Simulation summary

Al$_{3}$P$_{2}$As(010) surface [Imm2, #44], 11.8 Å film; DFT (PBE) (remark: doubtful: it includes the strain energy of another functional's geometry); E$_{surf}$: 0.93 J/m^2
IrCo$_{3}$W$_{2}$ [R$\bar{3}$m, #166]; PET-OMat-S (machine-learned potential) (remark: doubtful: the cell and its end members may not have kept one structure); mixing enthalpy with respect to Fd$\bar{3}$m WCo$_{2}$ and Fd$\bar{3}$m WIr$_{2}$: -66.47 meV atom⁻¹
stibnite antimony trisulfide, ultrathin sheet, 2 layers; HSE06@PBE; calculated energy gap: 1.96 eV [experiment: bulk Sb2S3 (Pnma): band gap 1.7 eV (0 K)]
indium nitride(110) surface [F$\bar{4}$3m, #216], 5.3 Å film; revPBE+D3(BJ) (remark: doubtful: it includes the strain energy of another functional's geometry); E$_{surf}$: 1.80 J/m^2
rhodium, (311) thin film, about 11 Å thick, with Ru for the outermost Rh; DFT (PBEsol); electronic density of states near the Fermi level (within about 0.2 eV): 1.541 states/eV per atom
Cd$_{3}$Se$_{2}$Te(11$\bar{2}$0) surface [P3m1, #156], 6.6 Å film; DFT (PBEsol); calculated minimum vertical band gap: 1.420 eV
rutile vanadium dioxide(100) surface, 6.8 Å film; vdW-DF2; electronic density of states near the Fermi level (within about 0.2 eV): 0.381 states/eV per atom; near-E$_{F}$ spin polarization: 97.11 %; maximum atom-resolved spin moment: 1.475 μB
HfWC [P3m1], (11-20) surface, 7.7 Å film; DFT (r2SCAN); electronic density of states near the Fermi level (within about 0.2 eV): 0.627 states/eV per atom
beta-GaInO$_{3}$(100) surface, 19.0 Å film; DFT (PBEsol); electron affinity (EA): 4.97 eV
ordered Ge$_{0.5}$Si$_{0.5}$O$_{2}$ [C222$_{1}$, #20], Sb$_{Si}$ center, 1 in 4; DFT (PBEsol); a-axis length: 7.278 Å; cell parameter along the b axis: 6.965 Å; unit cell dimension c: 7.414 Å; average distance from the dopant site to its 4 nearest neighbors: 1.983 Å; relative change in volume per atom: 7.285 %
Al$_{3}$Ga$_{4}$As$_{7}$ [R3m, #160], Cd$_{Al}$ center (site 2 of 3), 1 in 9; DFT (PBEsol) (remark: doubtful: it relaxed to a cell whose proportions differ from the given one's by over 8%); substitutional energy: 1.40 eV
ordered W$_{0.5}$Mo$_{0.5}$S$_{2}$ [Pmma, #51]; PBE0@PBE; calculated minimum vertical band gap: 2.658 eV [experiment: W0.5Mo0.5S2 (alloy, P63/mmc): smallest direct gap 1.85 eV (photoluminescence)]
γ-indium monoselenide, ultrathin sheet, 2 layers; PBE+D3(BJ); ionization potential (IP): 5.62 eV
γ′-AlCu$_{3}$(100) surface, 8.5 Å film; DFT (PBE); E$_{surf}$: 1.27 J/m^2
gallium phosphide; DFT (PBEsol); a-axis length: 5.436 Å; mass density: 4.164 g cm⁻³; average nearest-neighbor distance ⟨d$_{NN}$⟩: 2.354 Å; avg. distance from Ga to its 4 NNs: 2.354 Å [experiment: a = 5.45 Å (cubic, 298 K), density 4138 kg/m³, or 4.138 g/cm³ (zincblende, 298 K)]
titanium monosilicide(010) surface [Cmmm, #65], 12.5 Å film; DFT (LDA); electronic density of states near the Fermi level (within about 0.2 eV): 0.701 states/eV per atom
LaRuSi [P4/nmm], Al substituting for Si, 1 in 8; DFT (PBE); a-axis length: 4.286 Å; unit cell dimension c: 7.141 Å; average distance from the dopant site to its 4 nearest neighbors: 2.523 Å; relative change in volume per atom: 1.119 %
ordered Zr$_{0.75}$Ti$_{0.25}$O$_{2}$ [C222, #21]; LDA+U; mean atomic volume: 13.3 Å^3/atom
RbO$_{3}$Br(11$\bar{2}$0) surface [R3m, #160], 12.3 Å film; WC; ionization potential (IP): 6.61 eV
marcasite iron ditelluride [Pnnm, #58]; DFT (LDA) (remark: doubtful: it includes the strain energy of another functional's geometry); ΔH$_{f}$: -0.30 eV per atom [experiment: formation enthalpy -17.3 kcal/mol (ε, 298 K)]
ZrO2 [Pca21], F substituting for O (3-fold site), 1 in 16; DFT (r2SCAN); a-axis length: 5.285 Å; cell parameter along the b axis: 5.086 Å; unit cell dimension c: 5.131 Å; average distance from the dopant site to its 3 nearest neighbors: 2.239 Å; relative change in volume per atom: 0.873 %
Hg$_{3}$Li, (0001) thin film, about 7 Å thick, with Au for the outermost Hg; DFT (PBEsol); average nearest-neighbor distance ⟨d$_{NN}$⟩: 2.771 Å; separation of the outermost nuclei along the surface normal: 4.826 Å; shortest interatomic distance between a substituted site and the remainder of the film: 2.679 Å
Ga$_{2}$In$_{4}$As$_{5}$Sb [P3m1, #156], neutral Sb$_{Ga}$ center (next to 4 As), 36-atom cell, from the pure elements; PET-OMat-S (machine-learned potential); E$_{f}$: 1.21 eV
Ge2Sb4SeTe7 [P1], neutral Te vacancy (site 5 of 7), 28-atom cell, from the pure elements; rVV10; E$_{f}$: 1.41 eV
Hf$_{2}$N$_{2}$ClBr [R3m, #160], ultrathin sheet, 1 layer; r2SCAN+rVV10 (remark: doubtful); ionization potential (IP): 6.64 eV
Y$_{3}$I$_{2}$Cl, ultrathin sheet; DFT (PBEsol); E$_{vac}$ − E$_{F}$: 4.46 eV
Cu$_{2}$ZnCa$_{3}$O$_{6}$ [P2/m, #10], neutral H$_{i}$ center, 24-atom cell; DFT (PBE); largest atomic shift in the host crystal: 0.847 Å
GeSi$_{2}$C$_{2}$Sn [P3m1, #156], neutral O$_{i}$ center, 24-atom cell, from the pure elements; SevenNet-l3i5 (machine-learned potential); E$_{f}$: -1.72 eV
Ti2CN [R-3m], O substituting for C, 1 in 7; DFT (LDA); electronic density of states near the Fermi level (within about 0.4 eV): 0.320 states/eV per atom
HfTi$_{2}$CN$_{2}$ [P$\bar{3}$m1, #164], Zr$_{Ti}$ center, 1 in 8; DFT (r2SCAN); substitutional energy: 0.22 eV
B2 AlPd [Pm-3m], neutral Pd-on-Al antisite, 32-atom cell, Al-rich; AM05 (remark: doubtful: it includes the strain energy of another functional's geometry); E$_{f}$: 2.49 eV
NbTaY$_{2}$O$_{8}$ [P2, #3], N$_{O}$ center (site 3 of 4), 12.5% N; DFT (PBE); cell spin magnetic moment: 1 μB; maximum atom-resolved spin moment: 0.493 μB